Cr3 N1 in P6$_3$22 | PBEsol | calculated band gap 0.00 eV
Ge1 La2 Lu2 O1 Si1 in P4/mmm, 2 + 2 superlattice | r²SCAN | density 7.607 g/cm³ | mean distance to the nearest neighbour 2.634 Å | lattice constant a 4.478 Å | lattice constant c 16.21 Å | mean distance from Ge to its 9 nearest neighbours 3.161 Å | mean distance from Si to its 9 nearest neighbours 3.149 Å
Ge1 Hf2 in I4/mcm | MS2 (remark: doubtful) | density of states within about 0.4 eV of the Fermi level 0.428 states/eV per atom
Ga1 Mo3 Rh1 V3 in R-3, 2 + 2 superlattice | PBEsol | volume 14.1 Å³ per atom
Ge3 Si3 Y2 in Amm2, 1 + 1 superlattice | HSE06 | volume 19.6 Å³ per atom
Al4 Os1 Ru1 in P2$_1$/c, 2 + 2 superlattice | HSE06 (remark: doubtful: differences from other cells or methods may come from unequal k-meshes, smearings or other settings) | density of states within about 0.4 eV of the Fermi level 0.279 states/eV per atom
GeSeS in P-4m2, 2 + 2 superlattice | PET-OMat-S+D3(BJ) (machine-learned potential) | formation energy -0.30 eV per atom
ZrTiSiGe in Pmm2, 2 + 2 superlattice | PBEsol | formation energy -0.59 eV per atom
Au1 Cu1 Ni2 Sn8 in P4/mmm, 2 + 2 superlattice | r²SCAN | density 8.375 g/cm³ | mean distance to the nearest neighbour 2.745 Å | lattice constant a 4.490 Å | lattice constant c 26.11 Å | mean distance from Au to its 8 nearest neighbours 2.879 Å | mean distance from Cu to its 8 nearest neighbours 2.767 Å
Al1 Bi2 Ga1 Sn1 in P4/nmm, 1 + 1 superlattice | HSE06 | density of states within about 0.4 eV of the Fermi level 0.439 states/eV per atom
Cd1 In1 Sb1 Se1 in R3m | r²SCAN | formation energy -0.47 eV per atom
Mo8 Nb1 Ta1 in P4/n, 2 + 2 superlattice | SG4 | density of states within about 0.4 eV of the Fermi level 0.527 states/eV per atom
Ga1 Mg1 Pt1 in P6$_3$/mmc | BEEF-vdW | calculated band gap 0.00 eV
TiSiO$_4$ (titanium orthosilicate) in I4$_1$md | LDA (remark: doubtful: it includes the strain energy of another functional's geometry) | formation energy -3.27 eV per atom
Al1 Cd1 Rh4 Ti1 Zn1 in P4/mmm, 1 + 1 superlattice | r²SCAN | density 9.601 g/cm³ | mean distance to the nearest neighbour 2.639 Å | lattice constant a 4.309 Å | lattice constant c 6.189 Å | mean distance from Zn to its 8 nearest neighbours 2.625 Å | mean distance from Cd to its 8 nearest neighbours 2.681 Å
N1 Zr3 in R-3c | WC | calculated band gap 0.00 eV
Al1 Cd1 Ga1 Ti1 in Pmmm, 1 + 1 superlattice | r²SCAN | density of states within about 0.4 eV of the Fermi level 0.347 states/eV per atom | shear modulus (Hill average) 64.17 GPa | Young's modulus (Hill average) 159.9 GPa | Poisson's ratio (Hill average) 0.246 | longitudinal speed of sound in a polycrystal 5.457 km/s | transverse speed of sound in a polycrystal 3.167 km/s
Nb1 O8 Ta1 Y2 in I-4, 1 + 1 superlattice | PBEsol (remark: doubtful) | hole mass (harmonic mean over directions) 1.933 m_e
Ag2BiSb in Pmma, 1 + 1 superlattice | mBEEF (remark: doubtful: it includes the strain energy of another functional's geometry) | formation energy 0.07 eV per atom
Ag3 Al2 Cu3 in Pmm2, 1 + 1 superlattice | EAM (force field) | bulk modulus 112 GPa
As4 Hg1 Mg4 Zn1 in P3m1, 1 + 1 superlattice | PET-OMat-S (machine-learned potential) | elastic constant C44 17.07 GPa | Poisson's ratio (Hill average) 0.339 | longitudinal speed of sound in a polycrystal 3.936 km/s | transverse speed of sound in a polycrystal 1.942 km/s | elastic Debye temperature 233.6 K
In1 N2 Sc1 in Cmmm, 1 + 1 superlattice | evGW@r²SCAN | onset of strong absorption (10 per μm) 3.907 eV | reflectance at 589 nm 17.48 % | refractive index at 589 nm 2.437 | extinction coefficient at 589 nm 0.000 | refractive index at 193 nm 2.950 | extinction coefficient at 193 nm 1.951
WO$_3$ (tungsten trioxide) in P6$_3$ | r²SCAN (remark: doubtful: two programs disagree under PBEsol) | formation energy -2.25 eV per atom; vs measured: WO3 (P21/c): formation enthalpy = -2.184 eV/atom
Hg5 S1 Se1 Te4 Zn1 in P3m1, 1 + 1 superlattice | SevenNet-0 (machine-learned potential) | shear modulus (Hill average) 8.32 GPa | Young's modulus (Hill average) 23.16 GPa | elastic constant C11 45.89 GPa | elastic constant C12 28.22 GPa | elastic constant C13 28.63 GPa | elastic constant C33 62.50 GPa
TiCl2Br2 in P2/c | r²SCAN+D3(BJ) | volume 27.1 Å³ per atom
W$_2$B (ditungsten boride) in I4/mcm | HSE06 | volume 12.2 Å³ per atom; vs measured: volume = 12.26 Å³/atom (diffraction)
Hf2Zr2C2SeS in P-6m2, 1 + 1 superlattice | r²SCAN | density 8.934 g/cm³ | mean distance to the nearest neighbour 2.412 Å | lattice constant a 3.429 Å | lattice constant c 12.31 Å | mean distance from S to its 6 nearest neighbours 2.678 Å | mean distance from Se to its 6 nearest neighbours 2.781 Å
H1 K1 O3 S1 in P-1 | r²SCAN | volume 13.4 Å³ per atom
Co4 Cu1 Mn1 Sn2 in P4/mmm, 2 + 2 superlattice | BLYP | density of states within about 0.4 eV of the Fermi level 0.972 states/eV per atom | spin polarisation near the Fermi level -19.21 % | largest spin moment on one atom 3.081 μB
Ru3 Ta2 Ti2 W1 in P4/mmm, 4 + 4 superlattice | PET-MAD-S 1.6 (machine-learned potential) | formation energy -0.48 eV per atom
C2 Cr2 Ga1 Sn1 V2 in P3m1, 1 + 1 superlattice | PBEsol | magnetic moment 0.04 μB per atom
Bi2 Cu1 In4 Ni1 Pd2 in P3m1, 2 + 2 superlattice | mBEEF | calculated band gap 0.00 eV